DFT results

Q: What does AM05 give for CuFePt2F12 (P-1) (-2.25% uniaxial strain along [100])?
A: The largest local spin magnetic moment μ_spin is 3.901 μ_B.

Task: estimate the LDA+U result for CrSBr (No. 59) (magnetic moments reversed on every other (010) plane).
Answer: largest local spin magnetic moment μ_spin 2.844 μ_B
When CrSBr (orthorhombic FeOCl-type, Pmmn) is measured, the ordered moment is 3.09 μB (for Cr, 1.8 K, neutron powder diffraction).

Q: What does PBE+U give for CoGeCrO4 (No. 62)?
A: The largest local spin magnetic moment μ_spin is 3.720 μ_B.

Task: estimate the PBE+U result for Sr2CoAu2O6 (No. 139).
Answer: largest local spin magnetic moment μ_spin 2.390 μ_B

Task: estimate the MS2 result for HfVTi2O8 (No. 35).
Answer: largest local spin magnetic moment μ_spin 0.959 μ_B

Q: What does PBE+U give for Rb2Bi2Co2O7 (No. 12)?
A: The largest local spin magnetic moment μ_spin is 2.940 μ_B.

Task: estimate the GGA-PBEsol result for CeAg2P2 (P4/nmm).
Answer: largest local spin magnetic moment μ_spin 0.827 μ_B

Q: What does r²SCAN give for GdCl3 (No. 176) (-1% strain applied along the [0001] axis)?
A: The largest local spin magnetic moment μ_spin is 6.766 μ_B.

Task: estimate the r²SCAN result for Ba3VO5 (I4/mcm).
Answer: largest local spin magnetic moment μ_spin 0.698 μ_B

Q: What does r2SCAN+rVV10 give for MnFePtPd (No. 47)?
A: The largest local spin magnetic moment μ_spin is 3.873 μ_B.

Task: estimate the PBE+U result for Ni5ReO8 (No. 8).
Answer: largest local spin magnetic moment μ_spin 1.820 μ_B

Q: What does r²SCAN give for MnZnTe2 (R3m) (remark: not the ground state)?
A: The largest local spin magnetic moment μ_spin is 4.320 μ_B.

Task: estimate the rSCAN result for LiNbO3-type TiFeO3 (+2.25% isotropic strain within the (0001) plane).
Answer: largest local spin magnetic moment μ_spin 3.746 μ_B
In experiments on unstrained TiFeO3 (ilmenite, R-3), the ordered moment is 4 μB (for Fe).

Task: estimate the HSE result for Mg4VN4 (P-43m) (+2.4% biaxial strain in the (001) plane).
Answer: largest local spin magnetic moment μ_spin 1.045 μ_B

Task: estimate the PBE+U result for CdMnTa2O7 (No. 46).
Answer: largest local spin magnetic moment μ_spin 4.660 μ_B

Task: estimate the r²SCAN result for K3Cr2F9 (P63/mmc).
Answer: largest local spin magnetic moment μ_spin 2.840 μ_B

Task: estimate the optB86b-vdW result for Bi2FeAlO6 (No. 123) (remark: doubtful).
Answer: largest local spin magnetic moment μ_spin 2.045 μ_B

Task: estimate the GGA-PBEsol result for Na2FeO3 (No. 36) (+1% isotropic strain within the (001) plane).
Answer: largest local spin magnetic moment μ_spin 2.607 μ_B, strain energy 0.708 meV atom⁻¹ and average in-plane stress (tensile positive) 0.921 GPa

Task: estimate the PBE+U result for La2Ag2Mn3O10 (No. 139).
Answer: largest local spin magnetic moment μ_spin 3.350 μ_B

Q: What does PBE+D3(BJ) give for VCl2 (No. 12) (applied [010]–[001] shear of +3%)?
A: The largest local spin magnetic moment μ_spin is 2.474 μ_B, the strain energy is 0.495 meV atom⁻¹ and the τ_shear is 0.266 GPa.

Q: What does DFT-LDA give for BaMnSb2 (No. 139) (+1.2% isotropic strain within the (100) plane)?
A: The largest local spin magnetic moment μ_spin is 3.841 μ_B.
When BaMnSb2 (I4/mmm) is measured, the ordered moment is 3.95 μB (for Mn, at 4 K, by neutron diffraction, on a single crystal).

Task: estimate the GGA-PBEsol result for Sr2GeReO6 (No. 164) (remark: not the ground state; doubtful).
Answer: largest local spin magnetic moment μ_spin 1.214 μ_B

Q: What does GGA-PBEsol give for Na6MnO4 (P63mc)?
A: The largest local spin magnetic moment μ_spin is 3.584 μ_B.

Task: estimate the GGA-PBE result for Fe2GaO4 (No. 74) (+2.4% isotropic strain within the (001) plane).
Answer: largest local spin magnetic moment μ_spin 3.314 μ_B, strain energy 6.253 meV atom⁻¹ and average in-plane stress (tensile positive) 3.805 GPa

Q: What does PBE+U give for Mn2SbFeO6 (No. 14)?
A: The largest local spin magnetic moment μ_spin is 4.620 μ_B.

Q: What does PBE+U give for BaYFe4O7 (No. 1)?
A: The largest local spin magnetic moment μ_spin is 4.180 μ_B.

Q: What does PBE+U give for TiVO4 (Pmn21) (+1.5% biaxial strain in the (001) plane, other dimensions held)?
A: The largest local spin magnetic moment μ_spin is 1.049 μ_B.

Q: What does GGA-PBEsol give for Cs2RuCl6 (No. 225)?
A: The largest local spin magnetic moment μ_spin is 1.373 μ_B.

Task: estimate the GGA-PBE result for ordered Mg0.5Cd0.5Co2O3 (No. 156) (+2.25% isotropic strain within the (0001) plane).
Answer: largest local spin magnetic moment μ_spin 2.557 μ_B, strain energy 6.580 meV atom⁻¹ and average in-plane stress (tensile positive) 3.635 GPa

Task: estimate the r²SCAN result for Ag2CoP2O7 (No. 15).
Answer: largest local spin magnetic moment μ_spin 2.710 μ_B

Task: estimate the LDA+U result for LiCdCoF6 (P-31c) (spins ferromagnetic).
Answer: largest local spin magnetic moment μ_spin 3.208 μ_B

Task: estimate the HSE result for HfTi2TaO8 (No. 6).
Answer: largest local spin magnetic moment μ_spin 0.457 μ_B